{"compound": "ZnCl2", "space_group": "P-3m1", "method": "DFT-r2SCAN", "volume [Å^3/atom]": 22.2, "observed": "ZnCl2 (P21/c): volume = 25.10 Å³/atom (diffraction)"}